Simulation summary

- L12 Ir<sub>3</sub>V: MS-B86bl atomic volume 13.6 Å³ per atom; vs experiment: volume 13.85 Å³/atom (diffraction)
- CoFe<sub>2</sub>Ge in P4/mmm, biaxially strained by +1% in the (100) plane: PET-OMat-S (machine-learned potential) atomic volume 11.9 Å³ per atom
- Re<sub>2</sub>NbZr in P4/mmm: HSE06 atomic volume 16.8 Å³ per atom
- FeNb<sub>2</sub>Ta<sub>2</sub> in I4/mmm: HISS atomic volume 16.8 Å³ per atom
- AlCd<sub>2</sub>AgO<sub>4</sub> in I-42m: PET-OMat-S (machine-learned potential) atomic volume 14.9 Å³ per atom
- NiTaP2 in P63/mmc: HISS atomic volume 13.6 Å³ per atom
- ZrTlLiF<sub>6</sub> in P312, biaxially strained by +3% in the (0001) plane: PBEsol atomic volume 17.5 Å³ per atom
- AlGaInAs<sub>3</sub> in P3m1: PBEsol atomic volume 24.5 Å³ per atom
- CdPd<sub>2</sub>La in R-3m: HSE06 atomic volume 22.3 Å³ per atom
- NbZnF<sub>6</sub> in P312, 20 GPa: SevenNet-l3i5 (machine-learned potential) atomic volume 11.0 Å³ per atom
- Sn<sub>2</sub>Mg<sub>2</sub>Sr in I4/mmm, uniaxially strained by -1.2% along [110]: MACE-MPA-0 (machine-learned potential) atomic volume 28.0 Å³ per atom
- pyrite TiO<sub>2</sub>: OFR2 atomic volume 9.5 Å³ per atom; vs experiment: TiO2 (P42/mnm): volume 10.41 Å³/atom (diffraction)
- ordered In<sub>0.5</sub>Ga<sub>0.5</sub>S<sub>0.5</sub>Se<sub>0.5</sub> in P3m1: LDA atomic volume 24.2 Å³ per atom
- ScNi2Si2 in I4/mmm: LDA atomic volume 13.2 Å³ per atom
- SnGeC in P3m1: r2SCAN atomic volume 19.2 Å³ per atom
- ordered Mg<sub>0.4</sub>Hg<sub>0.2</sub>Zn<sub>0.4</sub>Te in R3m, 2 GPa: HSE06 atomic volume 30.8 Å³ per atom